Computed values

MgCdSnSe3 (Cm) / DFT-HSE06 / cell length a 7.022 angstrom / lattice parameter b 4.056 angstrom / cell parameter along the c axis 9.974 angstrom / ρ 5.755 g/cm³ / mean nearest-neighbour distance 2.833 angstrom / average nearest-neighbor distance around Se (CN = 6) 2.874 angstrom
Sc2GaN3 (P-3m1) / DFT-PBEsol / cell length a 3.128 angstrom / cell parameter along the c axis 7.503 angstrom / ρ 5.267 g/cm³ / mean nearest-neighbour distance 2.185 angstrom
ordered CrS1.5Se0.5 (P3m1), at 8 GPa / r2SCAN+D3(BJ) / cell length a 3.026 angstrom / cell parameter along the c axis 11.29 angstrom / ρ 5.179 g/cm³ / mean nearest-neighbour distance 2.273 angstrom / distance from chromium to the closest atom in its first coordination shell 2.245 angstrom / first-shell Cr bond distance (max.) 2.370 angstrom
RbZn2BO3Cl2 (R32) / DFT-HSE06 / cell length a 4.978 angstrom / cell parameter along the c axis 27.80 angstrom / ρ 2.888 g/cm³ / mean nearest-neighbour distance 1.918 angstrom / average nearest-neighbor distance around Zn (CN = 3) 1.958 angstrom; vs expt.: a = 4.961, c = 27.221 Å (single crystal, 293 K, single-crystal X-ray diffraction)
TaAg2Al3 (P4mm) / DFT-r2SCAN / cell length a 2.808 angstrom / cell parameter along the c axis 12.57 angstrom / ρ 8.004 g/cm³ / mean nearest-neighbour distance 2.808 angstrom
Na3WO3F3 (R3) / DFT-r2SCAN / cell length a 5.591 angstrom / cell parameter along the c axis 14.60 angstrom / ρ 4.510 g/cm³ / mean nearest-neighbour distance 2.026 angstrom / average nearest-neighbor distance around Na (CN = 6) 2.346 angstrom
silica (Cc) / DFT-PBEsol / cell length a 5.085 angstrom / lattice parameter b 8.733 angstrom / cell parameter along the c axis 8.384 angstrom / ρ 2.145 g/cm³ / mean nearest-neighbour distance 1.616 angstrom / angle between the a and c axes of the conventional cell 91.53 deg; vs expt.: a = 18.54, b = 4.99, c = 23.83 Å (X-ray diffraction, on the paper's own axes), density = 2.27 g/cm³ (tridymite (monoclinic))
SrThCl6 (R-3) / DFT-r2SCAN / cell length a 6.824 angstrom / cell parameter along the c axis 19.51 angstrom / ρ 3.371 g/cm³ / mean nearest-neighbour distance 2.722 angstrom
perovskite potassium zinc fluoride (Pm-3m) / DFT-r2SCAN / cell length a 4.046 angstrom / ρ 4.047 g/cm³ / mean nearest-neighbour distance 2.191 angstrom / average nearest-neighbor distance around Zn (CN = 6) 2.023 angstrom; vs expt.: a = 4.056 Å, density = 4.02 g/cm³ (perovskite)
AgCuIn2Te4 (I-42m) / DFT-r2SCAN / cell length a 6.370 angstrom / cell parameter along the c axis 12.66 angstrom / ρ 5.892 g/cm³ / mean nearest-neighbour distance 2.667 angstrom / distance from copper to the closest atom in its first coordination shell 2.578 angstrom / first-shell Cu bond distance (max.) 2.578 angstrom
calcium nitride (R-3c) / DFT-r2SCAN / cell length a 6.161 angstrom / cell parameter along the c axis 16.51 angstrom / ρ 2.721 g/cm³ / mean nearest-neighbour distance 2.402 angstrom / average nearest-neighbor distance around Ca (CN = 4) 2.460 angstrom; vs expt.: a = 6.199, c = 16.63 Å; Ca3N2 (hexagonal): density = 2.63 g/cm³ (290 K)
BaInAl3 (F222) / DFT-r2SCAN / cell length a 6.622 angstrom / lattice parameter b 6.649 angstrom / cell parameter along the c axis 11.43 angstrom / ρ 4.397 g/cm³ / mean nearest-neighbour distance 2.897 angstrom / average nearest-neighbor distance around In (CN = 4) 2.799 angstrom
Ga5N2As3 (R3m) / DFT-r2SCAN / cell length a 3.692 angstrom / cell parameter along the c axis 45.65 angstrom / ρ 5.558 g/cm³ / mean nearest-neighbour distance 2.157 angstrom
Ga4NPAs2 (Amm2) / DFT-r2SCAN / cell length a 3.773 angstrom / lattice parameter b 7.544 angstrom / cell parameter along the c axis 10.67 angstrom / ρ 5.182 g/cm³ / mean nearest-neighbour distance 2.197 angstrom
AsSeCl (P21/m) / r2SCAN+D3(BJ) / cell length a 6.161 angstrom / lattice parameter b 3.724 angstrom / cell parameter along the c axis 6.437 angstrom / ρ 4.258 g/cm³ / mean nearest-neighbour distance 2.553 angstrom / angle between the a and c axes of the conventional cell 90.52 deg
MgPb2SSe2 (P-3m1) / DFT-r2SCAN / cell length a 4.142 angstrom / cell parameter along the c axis 10.31 angstrom / ρ 6.814 g/cm³ / mean nearest-neighbour distance 2.884 angstrom
rubidium hexafluororuthenate(V) (R-3m) / DFT-HSE06 / cell length a 7.849 angstrom / cell parameter along the c axis 7.813 angstrom / ρ 3.591 g/cm³ / mean nearest-neighbour distance 2.003 angstrom
copper aluminum ditelluride (Pm), at 0.5 GPa / r2SCAN+D3(BJ) / cell length a 4.072 angstrom / lattice parameter b 4.067 angstrom / cell parameter along the c axis 6.186 angstrom / ρ 5.604 g/cm³ / mean nearest-neighbour distance 2.632 angstrom / distance from aluminum to the closest atom in its first coordination shell 2.635 angstrom; vs expt.: CuAlTe2 (chalcopyrite, I-42d) at ambient pressure: density = 5.5 g/cm³
In4GaAs3Sb2 (R3m) / DFT-r2SCAN / cell length a 4.391 angstrom / cell parameter along the c axis 53.95 angstrom / ρ 5.516 g/cm³ / mean nearest-neighbour distance 2.654 angstrom / distance from indium to the closest atom in its first coordination shell 2.631 angstrom / first-shell In bond distance (max.) 2.828 angstrom
1T-titanium disulfide, -1% uniaxial strain along [11-20] / r2SCAN+D3(BJ) / cell length a 3.400 angstrom / cell parameter along the c axis 5.708 angstrom / ρ 3.274 g/cm³ / mean nearest-neighbour distance 2.409 angstrom / distance from titanium to the closest atom in its first coordination shell 2.409 angstrom / first-shell Ti bond distance (max.) 2.418 angstrom; vs expt.: unstrained TiS2 (P-3m1): a = 3.407, c = 5.696 Å, density = 3.21 g/cm³ (polycrystal)
ScAuGe (P63mc), -0.5% uniaxial strain along [11-20] / DFT-PBEsol / cell length a 4.314 angstrom / cell parameter along the c axis 6.793 angstrom / ρ 9.581 g/cm³ / mean nearest-neighbour distance 2.656 angstrom / distance from germanium to the closest atom in its first coordination shell 2.573 angstrom / first-shell Ge bond distance (max.) 3.214 angstrom; vs expt.: unstrained ScAuGe (P63mc): a = 4.308, c = 6.846 Å (diffraction)
Ca6Se3S2 (C2/m) / DFT-HSE06 / cell length a 7.108 angstrom / lattice parameter b 12.37 angstrom / cell parameter along the c axis 7.120 angstrom / ρ 3.041 g/cm³ / mean nearest-neighbour distance 2.875 angstrom / angle between the a and c axes of the conventional cell 109.1 deg
KBiO2 (C2/c), +3% biaxial strain in the (010) plane / DFT-r2SCAN / cell length a 8.090 angstrom / lattice parameter b 7.737 angstrom / cell parameter along the c axis 6.146 angstrom / ρ 5.901 g/cm³ / mean nearest-neighbour distance 2.266 angstrom / distance from bismuth to the closest atom in its first coordination shell 2.089 angstrom; vs expt.: KBiO2 (C2/c): a = 7.831, b = 7.909, c = 5.969 Å (single crystal, single-crystal diffraction, on the paper's own axes)
barium hexafluoroplumbate (R-3m) / DFT-r2SCAN / cell length a 7.609 angstrom / cell parameter along the c axis 7.590 angstrom / ρ 6.003 g/cm³ / mean nearest-neighbour distance 2.163 angstrom; vs expt.: a = 7.45, c = 7.53 Å (diffraction)
CoRu3 (C2/m) / DFT-r2SCAN / cell length a 8.671 angstrom / lattice parameter b 2.633 angstrom / cell parameter along the c axis 4.540 angstrom / ρ 11.78 g/cm³ / mean nearest-neighbour distance 2.590 angstrom / angle between the a and c axes of the conventional cell 99.85 deg
Ba2Zn (I4/mcm) / DFT-PBEsol / cell length a 8.017 angstrom / cell parameter along the c axis 7.508 angstrom / ρ 4.680 g/cm³ / mean nearest-neighbour distance 3.463 angstrom
Al2S3 (C2/m), -2% biaxial strain in the (001) plane / r2SCAN+D3(BJ) / cell length a 13.07 angstrom / lattice parameter b 3.605 angstrom / cell parameter along the c axis 9.275 angstrom / ρ 2.304 g/cm³ / mean nearest-neighbour distance 2.202 angstrom / distance from sulfur to the closest atom in its first coordination shell 2.160 angstrom; vs expt.: unstrained Al2S3 (wurtzite): density = 2550 kg/m³
NiPt (R-3m), +1.5% biaxial strain in the (10-10) plane / DFT-r2SCAN / cell length a 2.687 angstrom / cell parameter along the c axis 12.91 angstrom / ρ 15.47 g/cm³ / mean nearest-neighbour distance 2.657 angstrom / distance from nickel to the closest atom in its first coordination shell 2.657 angstrom / first-shell Ni bond distance (max.) 2.740 angstrom
rhombohedral lanthanum ferrite, at 7.5 GPa / DFT-r2SCAN / cell length a 5.518 angstrom / cell parameter along the c axis 13.19 angstrom / ρ 6.953 g/cm³ / mean nearest-neighbour distance 2.055 angstrom / distance from iron to the closest atom in its first coordination shell 1.968 angstrom / first-shell Fe bond distance (max.) 1.968 angstrom; vs expt.: LaFeO3 (orthorhombic perovskite, Pbnm setting, Pnma) at ambient pressure: density = 6.656 g/cm³ (X-ray density)
NaCaLuH6 (P-6), -1% biaxial strain in the (0001) plane / DFT-r2SCAN / cell length a 5.691 angstrom / cell parameter along the c axis 3.393 angstrom / ρ 4.258 g/cm³ / mean nearest-neighbour distance 2.171 angstrom / distance from sodium to the closest atom in its first coordination shell 2.202 angstrom / first-shell Na bond distance (max.) 2.202 angstrom
MgZnCd5Te7 (Cm), at 4 GPa / DFT-HSE06 / cell length a 31.91 angstrom / lattice parameter b 4.462 angstrom / cell parameter along the c axis 6.303 angstrom / ρ 5.831 g/cm³ / mean nearest-neighbour distance 2.702 angstrom / distance from cadmium to the closest atom in its first coordination shell 2.759 angstrom
MoPtNi2 (I-4m2) / DFT-r2SCAN / cell length a 3.643 angstrom / cell parameter along the c axis 7.731 angstrom / ρ 13.22 g/cm³ / mean nearest-neighbour distance 2.576 angstrom / minimum nearest-neighbour distance for Pt 2.576 angstrom